Calculated properties

Calculations on Pd₆TeS₈ [Fm3̄m, No. 225] with r²SCAN+rVV10 yield a magnetic moment of 0.00 μB per atom. Calculations on a Sc₂OS(101̄2) slab [P6₃/mmc, No. 194] with r²SCAN+rVV10 yield a γ_surf of 1.39 J m-2. With PBEsol, we obtain for Sc2CoGa2Al10 [P4/mmm] a ΔE_f of -0.35 eV atom⁻¹. With r2SCAN, we obtain for Cs₂SrSiS₄ [P2₁/c, No. 14] a bulk modulus K of 23 GPa. Calculations on BaSrY₂Al₂Ti₂O₁₂ [Cm, No. 8] with r2SCAN yield a bulk modulus K of 185 GPa. Calculations on Zn3Te2Se [Cc] with strained cells' levels (r²SCAN, without spin-orbit coupling) yield an electron DP constant of 6.9 eV. Calculations on Tl₃AsSe₃ [R3m, No. 160] with HSE06 yield a theoretical electronic band gap of 1.02 eV. In experiments on Tl3AsSe3 (R3m), the band gap is 1.3 eV. Calculations on Zn4Be13S16 [C2] (temperature: 300) with r2SCAN yield an isotropic average of the lattice thermal conductivity tensor at 300 K without isotopic disorder (phonon Boltzmann equation, r2SCAN meta-GGA) of 20.52 W m-1 K-1, a four-phonon scattering rate of heat-carrying phonons normalized to their total rate at 300 K (Boltzmann equation, r2SCAN functional) of 9.0 % and a Λ at κ_cum/κ_L = 0.5 (r2SCAN phonon BTE, 300 K) of 40.1 nm. With r²SCAN+rVV10, we obtain for Ba(IO3)2 [Cc] a ΔE_f of -1.18 eV atom⁻¹. Measurements on Ba(IO3)2 (C2/c) find a formation enthalpy of -1027 kJ/mol (compiled standard thermochemical table). Calculations on the (011) surface of GeSiB5 [C2/m] with r²SCAN+rVV10 yield a γ_surf of 2.67 J m-2. With PBEsol, we obtain for a HfTi₂Mo(210) slab [F4̄3m, No. 216] a work function Φ of 3.74 eV. With r2SCAN, we obtain for La₃Ti₂Ge₄N₁₁ [P4₂bc, No. 106] a mass per unit volume of 5.44 g/cc, an E_hull (compound itself excluded from the hull) of 25 meV/atom and a cohesive energy of 5.48 eV atom⁻¹.